{"formula": "Sc2MgHg", "sg": "Fm-3m", "xc": "r2SCAN+rVV10", "shear modulus G [GPa]": 38, "elastic modulus [GPa]": 96}
{"formula": "MnCu₂Te₃", "sg": "No. 44", "xc": "r²SCAN", "optical transmission window width above the lowest-energy plasmon [eV]": 0.00, "spectral width of the hyperbolic region [eV]": 0.05, "C* value in CIELAB colour space": 13, "L* colour parameter": 53, "a* value": -5, "b*": -12}
{"formula": "kusachiite (copper bismuth oxide)", "xc": "r²SCAN", "cell volume per atom [Å^3/atom]": 15.1, "experimental value": "volume = 14.96 Å³/atom (2 K, diffraction)"}
{"formula": "AlIn₂P₃", "sg": "No. 119", "xc": "strained cells' stresses (r2SCAN)", "longitudinal elastic stiffness given to AMSET [GPa]": 127}
{"formula": "BiLa₂O₂", "sg": "No. 139", "xc": "GGA-PBEsol", "density ρ [g/cm3]": 7.53, "E_compound − E_competing phases [meV per atom]": -97, "DOS(E_F) [per eV per atom]": 0.16}
{"formula": "Sn₃Fe", "sg": "No. 64", "xc": "r²SCAN", "magnetic moment [μB/atom]": 0.56}
{"formula": "TiMg₄N₄", "sg": "No. 2", "xc": "phonons at Γ and the response to a field (r2SCAN)", "static dielectric constant used in AMSET": 12.3, "effective energy of the polar optical phonons [meV]": 78}
{"formula": "TmKO₂", "sg": "No. 166", "xc": "HSE", "κ_lat (a axis, 300 K, HSE06 BTE) [W/(m·K)]": 12.87, "phononic thermal conductivity κ_ph parallel to the crystallographic b axis at 300 K from the BTE at the HSE06 level [W/(m·K)]": 12.87, "HSE06 lattice thermal conductivity κ_lat in the c direction at 300 K from the phonon Boltzmann equation [W/(m·K)]": 4.13, "phonon mean free path at which the normalized cumulative κ_L reaches 0.5 (BTE with HSE06, T = 300 K) [nm]": 33.8, "average lattice thermal conductivity without isotope scattering at 300 K from the Boltzmann transport equation using HSE06 [W/(m·K)]": 10.02, "HSE06-BTE ratio of four-phonon to total scattering for heat-conducting modes at T = 300 K [%]": 8.9}
{"formula": "ordered BeTe₀.₇₅Se₀.₂₅", "sg": "No. 115", "case": "temperature: 300", "xc": "Boltzmann equation in PET-MAD, on a structure that the potential relaxed and DFT didn't", "proportion of lattice thermal conductivity due to interband phonon tunnelling at 300 K (Boltzmann transport, machine-learned interatomic potential) [%]": 0.00, "four-phonon scattering fraction for heat-carrying phonons at 300 K (BTE, MLIP) [%]": 8.0, "Λ_50 at 300 K (phonon BTE, MLIP) [nm]": 129.3, "lattice thermal conductivity along the a axis at 300 K from the Boltzmann transport equation with a machine learning interatomic potential [W/(m·K)]": 43.18, "lattice thermal conductivity along the b axis at 300 K from the Boltzmann transport equation with a machine-learning potential [W/(m·K)]": 43.18, "lattice contribution to the c-axis thermal conductivity at 300 K from Boltzmann transport theory with a machine learning potential (MLP) [W/(m·K)]": 31.07}
{"formula": "CuY₃O(023) surface", "sg": "No. 63", "xc": "r²SCAN", "workfunction [eV]": 3.31}
{"formula": "BiGaLaSb(130) surface", "sg": "No. 20", "xc": "r2SCAN+rVV10", "workfunction [eV]": 4.06}
{"formula": "Ca2Zr3O8", "sg": "C2/m", "xc": "r²SCAN", "static dielectric constant": 16.3}
{"formula": "thortveitite (Sc2Si2O7)", "sg": "C2/m", "case": "gap: HSE06, wavelength: 589, thickness: 500", "xc": "r²SCAN", "calculated Kane parameter E_p for the transition across the lowest direct bandgap [eV]": 0.14}
{"formula": "lanthanum copper oxytelluride", "sg": "No. 129", "xc": "HSE", "magnetic moment [μB/atom]": 0.00}
{"formula": "Hg₆Th", "sg": "No. 148", "xc": "r²SCAN", "magnetic moment [μB/atom]": 0.00}
{"formula": "Cu2Fe2Ge4O13", "sg": "P21/m", "xc": "r2SCAN+U", "largest local moment [Bohr magnetons]": 4.00, "saturation magnetization [T]": 0.00, "energy advantage of parallel spin alignment over the best alternative arrangement [meV per magnetic atom]": -29, "experimental value": "ordered moment = 3.62 μB (monoclinic, antiferromagnetic state, for Fe, 1.5 K, neutron diffraction)"}
{"formula": "Ca2CoIn8", "sg": "P4/mmm", "case": "(111) surface", "xc": "r²SCAN", "remark": "perhaps lowered by a distortion", "specific surface energy [J/m2]": 0.76}
{"formula": "Ag2ZnGeTe4", "sg": "I-4", "xc": "r2SCANh", "calculated minimum vertical gap between the valence and conduction bands [eV]": 0.95, "calculated SOC-corrected band gap [eV]": 0.76, "density ρ [g/cm3]": 5.89, "E_compound − E_competing phases [meV per atom]": -13}
{"formula": "molybdenum(III) oxide", "sg": "No. 167", "xc": "Boltzmann equation in r2SCAN+rVV10", "remark": "without scattering by electrons", "lattice thermal conductivity anisotropy ratio κ_max/κ_min at 300 K (BTE, r2SCAN)": 1.42, "r2SCAN BTE phonon thermal conductivity κ_ph in the direction of poorest heat conduction at 300 K [W/(m·K)]": 36.64, "directionally averaged lattice thermal conductivity κ_L at 300 K from the r2SCAN phonon BTE [W/(m·K)]": 41.76, "direction-averaged lattice thermal conductivity κ_L for 20 nm grains at 300 K from dispersion-corrected r2SCAN [W/(m·K)]": 10.64}
{"formula": "In₂SrAs₂", "sg": "No. 166", "xc": "TASK", "TASK-calculated energy separation between the lowest direct gap and the fundamental gap [eV]": 0.00}
{"formula": "Al₂GaN₃", "sg": "No. 8", "xc": "Boltzmann equation in r2SCAN", "off-diagonal fraction κ_OD/κ_L at 300 K (BTE, r2SCAN) [%]": 0.00, "lattice thermal conductivity anisotropy ratio κ_max/κ_min at 300 K (BTE, r2SCAN)": 1.47, "r2SCAN BTE phonon thermal conductivity κ_ph in the direction of poorest heat conduction at 300 K [W/(m·K)]": 105.80, "average relative linewidth ⟨Γ/ω⟩ at 300 K from the r2SCAN phonon Boltzmann equation [%]": 0.30, "mean phonon thermal conductivity at 300 K calculated with the r2SCAN functional [W/(m·K)]": 129.2}
{"formula": "Sc₃Se₃S(310) surface", "sg": "No. 214", "xc": "r²SCAN", "workfunction [eV]": 4.12}
{"formula": "In2Te5(I)", "sg": "Cc", "xc": "r2SCAN+rVV10", "shear modulus G [GPa]": 10, "elastic modulus [GPa]": 27}
{"formula": "TaPbS₂", "sg": "No. 194", "xc": "r²SCAN", "shear modulus G [GPa]": 29, "elastic modulus [GPa]": 77}